First-principles data

Q: What does PBE give for MgCd2ZnO4 (P3m1)?
A: The calculated direct gap Eg,dir is 0.237 eV.

Q: What does LDA give for Cu2InSb (Pmma, #51)?
A: The volume is 18.0 Å3/atom.

Task: estimate the vdW-DF-C09 result for BiRuLa2O6 (R3, #146) (7.5 GPa).
Answer: DOS near EF (about ±0.2 eV) 0.347 states/eV per atom, electron spin polarization in an energy window around EF -87.67 % and maximum spin magnetic moment on a single atom 0.716 Bohr magnetons

As measured, GeS (Pnma) has a volume of 20.54 Å³/atom (diffraction).
Q: What does r²SCAN give for GeS (germanium monosulfide) (R3m, #160) (remark: doubtful: it relaxed to a cell whose proportions differ from the given one's by over 8%)?
A: The volume is 21.1 Å3/atom.